In experiments on bulk AgCl (Fm-3m), the smallest direct gap is 5.15 eV. With HSE03, we obtain for the (001) surface of rock-salt AgCl [Fm-3m] (5.4 Å film) a calculated E_g (direct) of 3.530 eV.
With vdW-DF-C09, we obtain for the (010) face of Ge2SiN4 [P2_1/m] (thickness t = 7.5 Å) (remark: doubtful: it includes the strain energy of another functional's geometry) a surface energy γ of 2.50 J/m2.
When Gd2O2Se (P-3m1) is measured, the volume is 17.81 Å³/atom (diffraction). Calculations on Gd2O2Se [P-3m1] with SevenNet-0 (machine-learned potential) yield a mean atomic volume of 18.3 A^3/atom.
Calculations on CuZnS2 [P3m1] (biaxially strained by +2% in the (0001) plane) with r2SCAN yield a DOS near E_F (about ±0.4 eV) of 0.501 states/eV per atom.